DFT results

Crystal & Symmetry & Theory & Result & measured \\
\hline
wurtzite BAs & No. 186 & r2SCANh & computed least direct gap 2.99 eV; computed band gap with spin-orbit coupling 1.73 eV; density 5.24 g/cm³; energy above competing phases 19 meV/atom & BAs (F-43m): smallest direct gap 4.12 eV (298 K, ellipsometry); BAs (cubic, F-43m): band gap 1.81 eV; BAs (zincblende, F-43m): density 5.22 g/cm³ (300 K) \\
W2BiSe3SBr2Cl & No. 2 & HSE06 & computed least direct gap 1.79 eV & - \\
LiSiO(OH)3 & Pc & HSE06 & computed least direct gap 7.23 eV & - \\
MoSc6O12 & No. 148 & HSE06 & computed least direct gap 3.93 eV & - \\
stannite ZnCu2GeS4 & No. 121 & B3LYP & computed least direct gap 1.74 eV; density 4.12 g/cm³; energy above competing phases 7 meV/atom & band gap 2.25 eV (stannite, 300 K, direct), density 4.354 g/cm³ (stannite, 300 K, X-ray) \\
Nb3BiNa11KO16 & No. 8 & HSE06 & computed least direct gap 3.98 eV & - \\
ordered BeTe0.25Se0.75 & No. 31 & HSE06 & computed least direct gap 3.68 eV; density 4.54 g/cm³; energy above competing phases 28 meV/atom & - \\
monoclinic ZrLi2O3 & No. 15 & HSE06 & computed least direct gap 5.60 eV; computed band gap with spin-orbit coupling 5.60 eV; density 4.20 g/cm³; energy above competing phases 9 meV/atom & smallest direct gap 5.5 eV (powder, UV-vis diffuse reflectance), density 4.15 g/cm³ \\